{"compound": "FGdS", "space_group": "P4/nmm, tetragonal", "method": "DFT (LDA)", "magnetic moment per atom [Bohr magnetons per atom]": 2.33}
{"compound": "Li2HgSiSe4", "space_group": "Pmn21", "method": "r2SCANh", "theoretical direct gap Eg,dir [eV]": 2.435, "median of the energy distribution of optical transitions [eV]": 6.409}
{"compound": "SiH4", "space_group": "I-43m", "method": "r2SCAN+D3(BJ)", "elastic stiffness constant C11 [GPa]": 3.56, "elastic stiffness constant C12 [GPa]": 4.04, "elastic stiffness constant C44 [GPa]": 5.34}
{"compound": "AlNbRh4", "space_group": "F-43m, cubic", "method": "MS-PBEl", "D(E) averaged from about 0.2 eV below to about 0.2 eV above EF [states/eV per atom]": 0.837}
{"compound": "C2H4O2SSe", "space_group": "Pc, monoclinic", "system": "under uniaxial strain of -1% in the [010] direction", "method": "HSE06+D3", "volume per atom [Å³/atom]": 11.9, "experiment": "unstrained C2H4O2SSe (Pc): volume 11.87 Å³/atom (173 K, diffraction)"}
{"compound": "FeH6Mg2", "space_group": "Fm-3m, cubic", "system": "applied [110]–[001] shear of +2.25%", "method": "WC", "strain-induced change in total energy [meV/atom]": 0.702, "stress in shear [GPa]": 1.407}
{"compound": "CrB-type BNb", "space_group": "Cmcm, orthorhombic", "method": "DFT (LDA)", "D(E) averaged from about 0.2 eV below to about 0.2 eV above EF [states/eV per atom]": 0.245, "Fermi-surface average of vF [10⁵ m/s]": 5.858}
{"compound": "HfSe4Sn", "space_group": "P-3m1, trigonal", "method": "optB88-vdW", "volume per atom [Å³/atom]": 26.7}
{"compound": "Ag2HfS2Se", "space_group": "C2/m, monoclinic", "method": "DFT-r2SCAN", "harmonic average of the effective mass of holes over crystal directions [m_0]": 0.669}
{"compound": "L12 Ni3Pt", "space_group": "Pm-3m, cubic", "method": "PBEsol+DMFT", "largest paramagnetic-state d-shell local moment at long times [Bohr magnetons]": 0.329, "largest instantaneous d-shell moment m_inst [Bohr magnetons]": 1.057, "effective mass enhancement": 2.014}
{"compound": "As2Mg2PSbSn2", "space_group": "P1, triclinic", "method": "DFT-HSE06", "formation enthalpy [eV per atom]": -0.33}
{"compound": "CrNi6Sb", "space_group": "P4/mmm, tetragonal", "system": "under uniaxial strain of -1.6% in the [110] direction", "method": "DFT-PBEsol", "average transverse strain [%]": 0.484}